Calculations on tetragonal GaAlAs2 [P-4m2] with PBEsol (remark: doubtful) yield a total (electronic + ionic) dielectric constant of 13.8.
With PBE, we obtain for cubic CuCo2S4 [Fd-3m] (ε_biax = +0.8% in the (001) plane) an atomic volume of 15.3 Å^3/atom. In experiments on unstrained CuCo2S4 (Fd-3m), the volume is 15.14 Å³/atom (diffraction).
Calculations on trigonal Mg2Cd2HgS5 [P3m1] with PET-OMat-S (machine-learned potential) yield a bulk elastic modulus of 53 GPa.
With PBE, we obtain for SiGeC4P8 [P-43m] a heat of formation of 1.35 eV per atom.
With r²SCAN, we obtain for rocksalt CsCl [Fm-3m] (under 2 GPa pressure) a lattice constant a of 6.762 Å, a density ρ of 3.616 g/cm³, an average nearest-neighbor distance of 3.381 Å, a minimum distance from Cl to its nearest neighbors of 3.381 Å, a maximum distance from Cl to its first-shell neighbors of 3.381 Å and a volumetric change of -9.957 %. Experiment gives CsCl (halite type, Fm-3m) at ambient pressure a density of 3.23 g/cm³ (high-temperature phase). Experiment gives CsCl (β, rock salt, Fm-3m) at ambient pressure a = 7.02 Å (near transition point, 445 C).
Calculations on rhombohedral Mg [R-3m] with PBEsol yield a near-Fermi-level density of states (DOS, window half-width ≈ 0.2 eV) of 0.399 states/eV per atom.
With optB88-vdW, we obtain for AlB2-type NbB2 [P6/mmm] ((0001) biaxial strain, ε_∥ = +2.4%, ε_⊥ = 0) a near-Fermi-level density of states (DOS, window half-width ≈ 0.2 eV) of 0.370 states/eV per atom, an average v_F of 7.590 10⁵ m/s, an energy difference ΔE with respect to the unstrained lattice of 21.84 meV per atom and a mean in-plane normal stress in the tension-positive convention of 14.71 GPa.
Calculations on monoclinic TaSbO5 [P2/m] with PBE yield an avg. NN distance at the Sb site (6 neighbors) of 2.004 Å.
With r²SCAN, we obtain for awaruite (FeNi3) a near-Fermi-level density of states (DOS, window half-width ≈ 0.2 eV) of 0.564 states/eV per atom, a spin polarization P close to the Fermi level of -55.15 % and a maximum local spin moment of 3.130 μ_B. Measurements on it find an ordered moment of 2.97 μB (Cu3Au type, for Fe, ordered, neutron diffraction).
Calculations on hexagonal TcN [P6_3/mmc] (ε_biax = -1.2% in the (0001) plane) with PBE yield a lattice constant a of 2.773 Å, a cell length c of 5.741 Å, a density ρ of 9.722 g/cm³, an average nearest-neighbor distance of 2.150 Å, a minimum distance from Tc to its nearest neighbors of 2.150 Å and a maximum distance from Tc to its first-shell neighbors of 2.150 Å.
With r²SCAN, we obtain for Nb5C2N3 [C2/m] a near-Fermi-level density of states (DOS, window half-width ≈ 0.2 eV) of 0.410 states/eV per atom.
With PBE, we obtain for cubic BaSrTi2O6 [Fm-3m] a lattice constant a of 7.976 Å, a density ρ of 5.455 g/cm³, an average nearest-neighbor distance of 2.159 Å, a minimum distance from O to its nearest neighbors of 1.994 Å and a maximum distance from O to its first-shell neighbors of 1.994 Å.
Calculations on MnP-type NiSi [Pnma] (ε_biax = -0.8% in the (001) plane) with PBEsol yield an atomic volume of 11.7 Å^3/atom. When unstrained NiSi (Pnma) is measured, the volume is 12.15 Å³/atom (diffraction).
Calculations on monoclinic SnSi2O6 [C2] (uniaxial strain ∥ [100]: -1%) with MACE-MPA-0 (machine-learned potential) yield an atomic volume of 14.8 Å^3/atom.
With PBE, we obtain for hexagonal Sc4Rh3Pd6Ni3 [P-6m2] a heat of formation of -0.59 eV per atom.
Calculations on SbPbS2 [P63/mmc] with PBE+SOC (remark: doubtful: it includes the strain energy of another functional's geometry) yield a heat of formation of -0.03 eV per atom.
With PBEsol, we obtain for tetragonal Fe2PtNi5 [P4/mmm] an atomic volume of 11.3 Å^3/atom.
With LAK, we obtain for orthorhombic Mg3HgSTe3 [Pmm2] (uniaxial ε_[100] = +1%, ε_⊥ = 0) an average electron effective mass of 0.22 m_0.
Calculations on tetragonal Cu2GePAs [P4mm] with PBE yield a lattice constant a of 3.631 Å, a cell length c of 6.848 Å, a density ρ of 5.620 g/cm³ and an average nearest-neighbor distance of 2.500 Å.
With PBEsol, we obtain for Pt4Bi7Sb [R3] a heat of formation of -0.27 eV per atom.
Calculations on orthorhombic BiNbZr2H6 [Amm2] (under 1.5 GPa pressure) with rVV10 yield a lattice constant a of 5.437 Å, a b-axis lattice constant of 3.198 Å, a cell length c of 13.95 Å, a density ρ of 6.714 g/cm³, an average nearest-neighbor distance of 1.990 Å and an avg. NN distance at the Bi site (6 neighbors) of 2.801 Å.
Calculations on hexagonal InSn [P6_3/mmc] (ε_biax = +0.5% in the (11-20) plane) with LDA (remark: doubtful) yield a near-Fermi-level density of states (DOS, window half-width ≈ 0.2 eV) of 0.549 states/eV per atom and an average v_F of 10.78 10⁵ m/s.
Calculations on trigonal MoNiCu [P3m1] with PBEsol yield a calculated band gap of 0.00 eV.
With r²SCAN, we obtain for a 2D sheet of BiBr3 an ionization energy of 7.50 eV.